PBEsol run on NpIr2Si2 [P4/nmm], +1.5% uniaxial strain along [001] (remark: not the ground state) finished: magnetic moment = 0.69 μ_B/atom
BEEF-vdW run on Ru2Cu7Al3 [I-4m2], +1% biaxial strain in the (001) plane finished: magnetic moment = 0.05 μ_B/atom
SCAN+rVV10 run on HfV3S5Te3 [P3m1] finished: magnetic moment = 0.31 μ_B/atom
WC run on Fe8Al3 [R-3m], spins ferromagnetic finished: magnetic moment = 1.56 μ_B/atom
PBEsol run on Pt7Co4 [P-1] finished: magnetic moment = 0.90 μ_B/atom
MS-PBEl run on PuFe3B2 [P6/mmm] (remark: doubtful) finished: magnetic moment = 0.44 μ_B/atom
r2SCAN run on CrPt12Sn3 [P4/mmm], on the lattice of CrNi12Sn3 finished: magnetic moment = 0.19 μ_B/atom
LDA run on Nb2Co4Si3 [P-3m1], on the lattice of Nb2Co4Al3 (remark: doubtful: this method may have relaxed the cell to another structure than the given one) finished: magnetic moment = 0.11 μ_B/atom
LAK run on monoclinic Cr5Te8 [C2/m] finished: magnetic moment = 1.11 μ_B/atom [experimental value: CrTe1.6 (alloy, C2/m): saturation moment per atom = 0.9231 μB (saturation magnetization)]
MS2 run on TiVO4 [Pmc21], +1.5% biaxial strain in the (001) plane finished: magnetic moment = 0.17 μ_B/atom
OFR2 run on bcc Fe [Im-3m], +3% biaxial strain in the (110) plane, other dimensions held finished: magnetic moment = 2.26 μ_B/atom [experimental value: unstrained Fe (bcc, Im-3m): saturation moment per atom = 2.2 μB]
LDA run on Ti3Cu4 [I4/mmm] finished: magnetic moment = 0.00 μ_B/atom